{"compound": "Mg3SSe2", "space_group": "Cc", "method": "PBEsol", "computed minimum direct band gap [eV]": 2.692}
{"compound": "Ruddlesden-Popper Ba2SnO4", "space_group": "I4/mmm", "system": "(100) surface, 10.4 Å film", "method": "HSE12", "computed minimum direct band gap [eV]": 4.063}
{"compound": "Al2InP2As", "system": "slab model of the (100) surface, approximately 8 Å thick, indexed in the ordered unit cell, with Sb on the outermost As sites", "method": "sX-LDA", "computed minimum direct band gap [eV]": 1.445}
{"compound": "Sb6S4Se2Te3", "space_group": "Cm", "method": "r2SCAN+rVV10", "computed minimum direct band gap [eV]": 0.483}
{"compound": "fergusonite NbLuO4(010) surface", "system": "5.4 Å slab", "method": "r²SCAN", "computed minimum direct band gap [eV]": 4.415}
{"compound": "ordered Hg0.5Zn0.5Se0.25Te0.75", "space_group": "P3m1", "method": "HSEsol", "computed minimum direct band gap [eV]": 0.211}
{"compound": "RbNaZnS2", "space_group": "C2/c", "system": "(100) surface, 10.1 Å film", "method": "HISS+SOC", "computed minimum direct band gap [eV]": 2.905}
{"compound": "TaCaNO2(100) surface", "space_group": "I4/mcm", "system": "10.9 Å slab", "method": "HSEsol", "computed minimum direct band gap [eV]": 2.840, "experiment": "bulk TaCaNO2 (orthorhombic perovskite, Pnma): band gap 2.4 eV (powder, diffuse reflectance)"}
{"compound": "ordered Mg0.2Cd0.4Hg0.4Te(11-20) surface", "space_group": "R3m", "system": "9.2 Å slab", "method": "MS1", "computed minimum direct band gap [eV]": 1.282}
{"compound": "Hf3Lu4O12", "space_group": "P-1", "method": "HSE12s", "computed minimum direct band gap [eV]": 6.503}
{"compound": "CdSiSb2(110) surface", "space_group": "I-42d", "system": "4.5 Å slab", "method": "PBEsol", "computed minimum direct band gap [eV]": 0.656}
{"compound": "Sn2HfS4Se2", "space_group": "C2/m", "system": "atomically thin sheet, layer number N = 1", "method": "HSE06+D3(BJ)", "computed minimum direct band gap [eV]": 1.668, "hole conductivity effective mass (directional harmonic mean) [m_0]": 0.250}
{"compound": "Pb2Sn2SSe3", "space_group": "P4mm", "system": "(110) surface, 14.9 Å film", "method": "HSE06", "computed minimum direct band gap [eV]": 0.636}
{"compound": "Al2GeO5(001) surface", "space_group": "Cmcm", "system": "14.2 Å slab", "method": "vdW-DF3-opt2", "computed minimum direct band gap [eV]": 3.459}
{"compound": "CaLi2Br4(010) surface", "space_group": "C2/m", "system": "8.5 Å slab", "method": "HISS", "computed minimum direct band gap [eV]": 5.877}
{"compound": "BaCuBiTe3", "space_group": "P21/m", "system": "(010) surface, 4.4 Å film", "method": "PBEsol", "computed minimum direct band gap [eV]": 1.162}